Calculated properties

* LaPtGe2 (Immm): DFT-r2SCAN calculated density 9.53 g/cm³, energy above the convex hull of competing phases 20 meV/atom, cohesion energy 5.33 eV/atom, D(E_F) 0.31 per eV per atom
* Th3Ir3PbSn2 (Amm2): DFT-PBEsol net magnetization 0.00 Bohr magnetons per atom
* GeS (Pca21): r2SCAN+D4 average volume per atom 23.4 Å^3/atom [experiment: GeS (Pnma): volume 20.54 Å³/atom (diffraction)]
* Ca3Sn4Se7 (I4/mmm): r2SCAN+rVV10 net magnetization 0.00 Bohr magnetons per atom
* YTeBr (Pmmn), (001) facet: r2SCAN+D4 surface energy per unit area 0.08 J/m²
* HgTe (P3221): DFT-HSE06 theoretical energy band gap 1.05 eV [experiment: HgTe (F-43m): band gap 0 eV (a semimetal, at an unstated temperature)]
* Hf4HgC3Bi2 (P-3m1): r2SCAN+rVV10 ΔH_f -0.79 eV/atom
* stibioclaudetite (SbAsO3) (P21/c): G0W0 from r2SCAN theoretical G0W0 band gap 5.12 eV
* ZnTe with 10^17 copper dopant atoms per cubic centimetre, synthesized at 400 °C with the anion share set to 1: VASP (PBEsol) (remark: an upper limit) common logarithm of the compensating charge per cubic centimetre 12
* iridium monosilicide (Cmcm): DFT-PBE calculated density 13.29 g/cm³, cohesion energy 6.15 eV/atom, D(E_F) 0.45 per eV per atom [experiment: IrSi (Pnma): density 13.065 g/cm³ (X-ray)]
* CuGaO2:Mg (N_Mg = 10^20.7 cm⁻³, T_growth = 1100 °C, anion share = 0.7, Cu share = 1): our DFT code (r2SCAN) log10 of the hole concentration in cm⁻³ 20.29, common logarithm of the compensating charge per cubic centimetre 15.79
* MgAlBO4 (Pnma): DFT-HSE06 theoretical smallest valence-to-conduction band separation at the same k-point 8.41 eV
* HfO2: monoclinic HfO2 with 1 Al added, and 1 Hf and 2 O removed, in charge state +1, structure e8f67c: our DFT code (PBEsol) energy difference ΔE with respect to the starting configuration -0.10 eV
* MgAu2Ga (P63/mmc): DFT-r2SCAN net magnetization 0.00 Bohr magnetons per atom
* AcAg (Pm-3m): DFT-r2SCAN ΔH_f -0.27 eV/atom
* Si: the Si(001) surface with 1 Cl, 1 Ge and 3 H added, structure 4adf0e: our DFT code (PBEsol) energy difference ΔE with respect to the starting configuration -3.60 eV
* GaSe with 10^17.4 cadmium dopant atoms per cubic centimetre, synthesized at 900 °C with the anion share set to 0.7: our DFT code (r2SCAN) log10 of the hole concentration in cm⁻³ 17.03, log₁₀ of the solute saturation concentration in cm⁻³ 18.47, chemical-potential supersaturation -0.376 eV
* CuGaSe2, doped with 10^16.5 cm⁻³ As, grown at 350 °C with anion share 1 and copper share 0.5: VASP (PBEsol) acceptor level above the valence band maximum 0.0408 eV, common logarithm of the compensating charge per cubic centimetre 18.53
* NaSrMgAg (P4/nmm): DFT-r2SCAN theoretical energy band gap 0.00 eV
* rhodium(III) bromide (C2/m): r2SCAN+rVV10 calculated density 5.50 g/cm³, energy above the convex hull of competing phases -563 meV/atom, cohesion energy 3.13 eV/atom [experiment: density 5.56 g/cm³ (monoclinic)]
* LaRuSi3 (I4mm): DFT-r2SCAN net magnetization 0.00 Bohr magnetons per atom
* ZrS3 (P21/m): r2SCAN+rVV10 theoretical energy band gap 1.44 eV [experiment: optical gap 2.2 eV (ZrSe3 type, optical absorption)]
* neutral OV center in 3C-SiC with a back C atom: VASP (PBE, k-mesh) zero-phonon line 0.9918 eV, total Huang–Rhys factor S 1.76, radiative lifetime (τ_r) 86.9 ns
* LiCaGaF6 (P-31c): DFT-r2SCAN net magnetization 0.00 Bohr magnetons per atom